At the DSH level, LaBrClI (P-1, triclinic) (superlattice with a 2 + 2 repeat) shows a calculated band-gap energy of 4.82 eV.

According to HISS, Mn2Cu5Ni5 (Pmm2, orthorhombic) (superlattice with a 1 + 1 repeat) (remark: not the ground state) has a calculated band-gap energy of 0.00 eV.

According to r2SCAN meta-GGA, Mg2SnGeO6 (C2/m, monoclinic) (superlattice with a 1 + 1 repeat) has a median optical transition energy of 10.59 eV.

At the HISS level, BaSr3In4As2P2 (I4mm) (1 + 1 superlattice) shows a cell volume per atom of 31.1 Å3/atom.

In the lab, HoCsS2 (R-3m) shows a = 4.054, c = 24.001 Å. According to DFT (PBEsol), HoCsS2 (R-3m, rhombohedral) (remark: not the ground state) has a ρ of 5.409 g cm⁻³, an average nearest-neighbor distance ⟨dNN⟩ of 2.907 Å, a unit-cell parameter a of 4.032 Å, a length of lattice vector c of 23.68 Å and an average distance between S and its 3 nearest neighbours of 2.734 Å.

According to DFT (PBEsol), HfZrNi2Au2Al2 (P-3m1, trigonal) (superlattice with a 2 + 2 repeat) has an electronic DOS in a window of about ±0.4 eV centered on the Fermi energy of 0.468 states/eV per atom.

According to r2SCAN meta-GGA, ordered Ba0.5Sr0.5S3 (C2, monoclinic) (superlattice with a 1 + 1 repeat) has a cell volume per atom of 27.0 Å3/atom.

At the AM05 level, Pt2Cu3Ag3 (R-3m, rhombohedral) (superlattice with a 1 + 1 repeat) shows an electronic DOS in a window of about ±0.4 eV centered on the Fermi energy of 0.404 states/eV per atom.

At the EAM (force field) level, FeCo4Pt (Amm2, orthorhombic) shows a bulk modulus B0 of 176 GPa.

According to SevenNet-l3i5 (machine-learned potential), LaTeO (Cmce, orthorhombic) has a formation energy from the elements of -2.46 eV per atom.

At the DFT (PBEsol) level, FePd2Cu (P4/mmm) shows a cell volume per atom of 13.1 Å3/atom.

At the PET-OMAD-S (machine-learned potential) level, Ca2Al4SnGe (Cmmm, orthorhombic) shows a θD from elastic constants of 363.6 K.

At the DFT-LDA level, Sc2AgMg (Cmcm) shows an electronic DOS in a window of about ±0.4 eV centered on the Fermi energy of 1.030 states/eV per atom.

According to DFT (PBEsol), Ti4V (I4/m, tetragonal) has an electronic DOS in a window of about ±0.4 eV centered on the Fermi energy of 1.878 states/eV per atom.

At the vdW-DF3-opt2 level, a 2D sheet of SiP (bilayer, one layer rotated by 180°, P directly above Si) shows a bilayer E_bind per unit area of 0.319 J/m².

At the PBEsol+D3(BJ) level, Cd2SiGeN4 (I-4, tetragonal) (superlattice with a 1 + 1 repeat) shows a direction-averaged hole mass mh (harmonic mean) of 1.050 m0.

At the r²SCAN+rVV10 level, Hf3Zr3FeSe2 (P-62m, hexagonal) (superlattice with a 1 + 1 repeat) shows a cell volume per atom of 18.8 Å3/atom.

At the r2SCAN meta-GGA level, KRbEu2O4 (P2/m) (1 + 1 superlattice) shows a highest spin magnetic moment among all atomic sites of 5.933 Bohr magnetons.

At the HSE06 hybrid DFT level, a sheet of PbAt2 shows an electron affinity χ of 3.67 eV.

According to PET-OMat-S (machine-learned potential), ordered Mg0.5Zn0.5O (P4/nmm, tetragonal) (superlattice with a 2 + 2 repeat) has a modulus of rigidity (Hill average) of 83.62 GPa, a Hill Young's modulus EH of 212.8 GPa, an isotropic Poisson ratio (VRH) of 0.273, a longitudinal sound velocity vl (polycrystalline) of 7.254 km/s, a S-wave velocity of the polycrystalline material of 4.056 km/s and a θD from elastic constants of 625.2 K.

At the HSE12 level, Mn3Fe3Co2 (Pmm2, orthorhombic) (superlattice with a 1 + 1 repeat) (remark: doubtful: the average over energy may be far from the value at the Fermi level itself, and can even change the other way) shows an electronic DOS in a window of about ±0.4 eV centered on the Fermi energy of 0.482 states/eV per atom.

At the DFT (PBEsol) level, Ti6HfAl (P-3m1, trigonal) (superlattice with a 2 + 2 repeat) shows a cell volume per atom of 17.1 Å3/atom.

According to r2SCAN meta-GGA, TaMnNi2 (I4/mmm, tetragonal) has an optical reflectance for 589 nm light of 52.50 %, a 589 nm refractive index of 4.051, an extinction coefficient k at 589 nm of 2.933 and a 193 nm refractive index of 1.029.

At the r2SCAN meta-GGA level, Ir2Co3 (I4/mmm, tetragonal) shows an electronic DOS in a window of about ±0.4 eV centered on the Fermi energy of 1.167 states/eV per atom, a spin polarisation near the Fermi level of -23.35 % and a highest spin magnetic moment among all atomic sites of 1.926 Bohr magnetons.